Computed values

We ran GGA-PBEsol on the Mg5Se2Te3 (100) surface in #12 (t_film = 18.3 Å) and found that its calculated lowest direct band-gap energy E_dir is 1.135 eV.
We ran r²SCAN on the Cd3Hg2S3Se2 (11-20) surface in #160 (t_film = 8.6 Å) and found that its electron affinity (EA) is 4.5 eV.
When SSeZr in #12 is calculated with LDA, the hole eff. mass (directional harmonic avg.) is 0.374 m₀.
We ran GGA-PBEsol on the (010) surface of PbCrO4 in Cmmm (13.4 Å film) and found that its average distance from each atom to its closest neighbor is 1.948 Å, its distance between the top and bottom atomic planes of the slab is 12.46 Å and its shortest interatomic distance is 1.828 Å.
When a neutral vacancy on the Si sublattice (VSi) (8-fold site) in C49-Si2Ti (30-site supercell) is calculated with GGA-PBEsol, the density of states within about 0.4 eV of the Fermi energy is 0.332 states/eV per atom.
When Al5In3Ga4As12 in P1 is calculated with WC (remark: doubtful: it includes the strain energy of another functional's geometry), the formation energy referenced to the Cm phases of In2GaAs3 and Al2GaAs3 is 3.131 meV/atom.
When Ga5P2N2As in Cm is calculated with PBE+D3(BJ), the density of states within about 0.4 eV of the Fermi energy is 0.030 states/eV per atom.
When the (010) surface of IrNiGeSi in Pmc21 (5.9 Å film) is calculated with rev-vdW-DF2, the calculated electronic band gap is 0.0 eV.
When the (100) surface of Au-Hg-Sn compound Au9HgSn2 in #5 (t_film = 4.4 Å) is calculated with GGA-PBE, the surface energy per unit area is 0.6 J m-2.
When an atomically thin sheet of MoSSe in #8 (1-layer slab) is calculated with r2SCAN+rVV10, the cleaving energy is 0.3 J m-2.
When SrHfZnCd3Sb4 in Pm is calculated with GGA-PBEsol, the density of states within about 0.4 eV of the Fermi energy is 0.374 states/eV per atom and the formation energy referenced to the P2/m phases of SrHfZn4Sb4 and SrHfCd4Sb4 is -2.678 meV/atom.
We ran LDA on indium gallium nitride (In2GaN3) in #156 and found that its calculated electronic gap between occupied and empty levels is 0.000 eV.
We ran PBE+D3(BJ) on an atomically thin sheet of InSb3Te6 in #6 (2-layer stack) (remark: doubtful) and found that its electron affinity (EA) is 4.6 eV.
We ran GFN1-xTB (tight binding) on Co8GeSi7 in R3 and found that its bulk modulus is 192 GPa.
When a neutral vacancy on the Sn sublattice (VSn) in barium lead tin oxide (BaPbSn2O6) in #38 (30-atom host supercell, chemical potentials taken from the elemental phases) is calculated with GGA-PBEsol, the E_form is 7.1 eV.
When Ni substituting for Fe (NiFe) in lanthanum iron silicide (LaFeSi) in #129 (1 out of 8) is calculated with PET-OMat-S (machine-learned potential), the energy of substitution is -0.3 eV.
We ran LDA on the monoclinic Cu2GeS3 (010) surface (t_film = 16.7 Å) and found that its electron affinity (EA) is 4.9 eV.
When Si substituting for P in InGaPAs in R3m (1 in 7) is calculated with LDA, the energy of substitution is 1.7 eV.
We ran rVV10 on a substitutional Au dopant (AuCu) in Cu (1 out of 27) and found that its density of states within about 0.4 eV of the Fermi energy is 0.283 states/eV per atom.
We ran LDA on the In (0001) surface in #194 (t_film = 19.0 Å) and found that its surface energy per unit area is 0.5 J m-2. In the lab, In (I4/mmm) shows a mean surface energy of 0.63 J/m² (generally measured just below the melting point).
We ran LDA on the (001) surface of TiW in P21/m (20.5 Å film) and found that its density of states within about 0.2 eV of the Fermi energy is 1.288 states/eV per atom.
When Se2Te3Zn5 in #160 is calculated with GGA-PBEsol, the C13 is 32.68 GPa, the C33 is 101.5 GPa, the C44 is 22.09 GPa, the ν (Hill average) is 0.301, the longitudinal sound velocity vl (polycrystalline) is 3.981 km s⁻¹ and the transverse wave speed cT in a polycrystalline solid is 2.123 km s⁻¹.
When SnPbPCl in P2/m is calculated with LDA, the ΔEf is -0.6 eV per atom.
When neutral antisite Cd on the Te sublattice (CdTe) in hexagonal CdTe (36-site supercell) is calculated with mBJ, the calculated maximum gap around the Fermi energy is 1.165 eV and the calculated electronic gap between occupied and empty levels is 0.290 eV. In the lab, CdTe (P63mc) shows a band gap of 1.47 eV (film, UV-Vis absorption).
We ran GGA-PBE on the (11-20) surface of ilmenite-type LiNbO3 in R-3 (10.4 Å film) and found that its electron affinity (EA) is 3.3 eV. In the lab, LiNbO3 (R3c) shows an electron affinity of 1.5 eV.
When a neutral vacancy on the Pb sublattice (VPb) in rock-salt PbSe (32-site supercell) is calculated with GGA-PBE, the average outward displacement of the defect's nearest neighbors is 0.048 Å and the maximum host-atom displacement is 0.071 Å.
When β-N4Si3 is calculated with HSE, the calculated lowest direct band-gap energy E_dir is 5.928 eV. Measurements on N4Si3 (cubic spinel, Fd-3m) find a band gap of 4.8 eV (powder, soft X-ray absorption and emission spectroscopy).
We ran PBE+D3(BJ) on an atomically thin sheet of titanium tin selenide (TiSnSe4) in #10 (1-layer slab) and found that its workfunction is 5.6 eV.
When F substituting for O (FO) in magnesium oxide (MgO) (1 out of 16) is calculated with SevenNet-l3i5 (machine-learned potential), the energy of substitution is 1.7 eV.
We ran optB88-vdW on TiTaO4 in Cmmm and found that its V/N is 11 Å^3/atom.
When BiPb2S6Sb in #12 is calculated with GGA-PBE, the average nearest-neighbor distance around Pb (CN = 5) is 2.972 Å.
When D03 Mn3Si is calculated with MACE-MPA-0 (machine-learned potential), the V/N is 11 Å^3/atom. In experiments on Mn3Si (Fm-3m), the volume is 11.67 Å³/atom (diffraction).